DFT results

Ba2InO3Br (space group P4/nmm), (100) surface, 10.6 Å film by DFT-PBEsol -> ionization potential 4.71 eV
trigonal Sc3Zn2Ga (space group P-3m1) by r2SCAN+SOC -> density of states within about 0.4 eV of the Fermi level 0.633 states/eV per atom
BaAuGa2 (space group R-3m) by DFT-PBEsol -> energy of formation -0.52 eV per atom
Cd2HgO3 (space group R-3m), (11-20) surface, 3.4 Å film by vdW-DF2 -> ionization potential 5.48 eV
orthorhombic InAl4AsP4 (space group Imm2) by PET-OMat-S (machine-learned potential) -> shear modulus (Hill average) 41.59 GPa, Young's modulus (Hill average) 105.0 GPa, highest zone-centre vibration of the computed cell 427.7 cm⁻¹, Poisson's ratio (Hill average) 0.263, Vickers hardness (empirical estimate) 6.279 GPa, longitudinal speed of sound in a polycrystal 6.423 km/s
Pd3Au12In (space group P4/mmm) by vdW-DF3-opt1 -> density of states within about 0.4 eV of the Fermi level 0.315 states/eV per atom
monoclinic Sn5SiGe8 (space group Cm) by DFT-PBEsol -> volume 26.6 Å³ per atom
tetragonal Nb2MoGa2 (space group P4/mbm), (101) surface, 7.8 Å film by PET-MAD-S 1.6 (machine-learned potential) -> surface energy 2.50 J/m²
ScPdSn (space group P-62c), neutral Pd vacancy (10-fold site), 36-atom cell by DFT-r2SCAN -> density of states within about 0.4 eV of the Fermi level 0.393 states/eV per atom
B2 W0.5Mo0.5, tantalum dopant on a tungsten site, 1 in 16 by TM -> density of states within about 0.4 eV of the Fermi level 0.512 states/eV per atom
MgHgCu8P4 (space group C2/m) by DFT (LDA) -> computed band gap 0.00 eV
monoclinic Li2PbGeS3Se (space group Cm), (010) surface, 18.4 Å film by DFT-r2SCAN (remark: doubtful: it includes the strain energy of another functional's geometry) -> surface energy 0.40 J/m²
triclinic SrCa3Rh (space group P-1), (001) surface, 7.0 Å film by SCAN+rVV10 -> computed band gap 0.00 eV
cubic V6RhCo (space group Pm-3), neutral vacancy on the cobalt sublattice, 32-atom cell by DFT-r2SCAN -> density of states within about 0.4 eV of the Fermi level 1.001 states/eV per atom
hexagonal Ag3InGa3 (space group P63/mmc) by DFT-PBEsol -> bulk modulus 76 GPa
tetragonal La2Hf2O5Se2 (space group I4/mmm), (101) surface, 4.0 Å film by DFT-PBEsol -> ionization potential 4.98 eV
tetragonal Cs2RuO2Cl4 (space group I4/mmm), (100) surface, 10.9 Å film by HISS+SOC -> ionization potential 8.20 eV
Pd5Ni (space group R32), (10-10) surface, 5.4 Å film by DFT-HSE06 -> net moment 0.51 μB per atom
monoclinic Ir2BiAsS2 (space group P21) by DFT-HSE06 -> mean distance from Bi to its 4 nearest neighbours 2.598 Å, mean distance from As to its 4 nearest neighbours 2.457 Å
orthorhombic Pd14ZnAs (space group Amm2), rhodium dopant on a palladium site (site 1 of 7), 1 in 28 by DFT-r2SCAN -> substitution energy 0.58 eV
AlB2-type scandium diboride, gallium dopant on a scandium site, 12.5% Ga by SOGGA -> density of states within about 0.4 eV of the Fermi level 0.285 states/eV per atom
monoclinic Pb3Hg3SeTeS4 (space group Cm) by MS0 (remark: doubtful: it includes the strain energy of another functional's geometry) -> energy of formation -0.21 eV per atom
tetragonal Ba2ThS6 (space group P42/nmc), (100) surface, 8.2 Å film by DFT-HSE06 -> computed band gap 1.68 eV [measured: bulk Ba2ThS6 (P42/nmc): band gap = 2.46 eV (optical measurement)]
CaCo2SiP (space group I4mm), Rh substituting for Co, 1 in 10 by optPBE-vdW -> density of states within about 0.4 eV of the Fermi level 0.619 states/eV per atom